Q: What does r²SCAN give for Ge4SSeTe2 (R3m)?
A: The computed band gap Eg is 0.36 eV.

Q: What does r²SCAN give for Cl4 Rb3 Tl1 (No. 139)?
A: The computed band gap Eg is 4.26 eV.

When TeO2 (P41212) at ambient pressure is measured, the band gap is 3.58 eV (powder, 295 K, diffuse reflectance).
Q: What does TASK give for tellurium(IV) oxide (No. 43) (at 15 GPa)?
A: The computed band gap Eg is 4.14 eV.

Q: What does r2SCAN+D3(BJ)-ATM give for SbScSe2Te (Cm)?
A: The computed band gap Eg is 0.83 eV.

Q: What does HISS+SOC give for La4NiPt3Bi4 (P-43m) (remark: doubtful: the gap is so narrow that the bands may be crossed or inverted)?
A: The computed band gap Eg is 0.12 eV.

Q: What does PBEsol+DMFT give for Al2 Co1 Cu1 (No. 44)?
A: The computed band gap Eg is 0.00 eV.

Q: What does B1WC give for Mg2 Se1 Te1 (No. 156) (-1% biaxial strain in the (0001) plane)?
A: The computed band gap Eg is 2.58 eV.

Task: estimate the HSE06 result for Ge2 Nb1 Sb2 Zr1 (No. 99) (-3% biaxial strain in the (001) plane).
Answer: computed band gap Eg 0.00 eV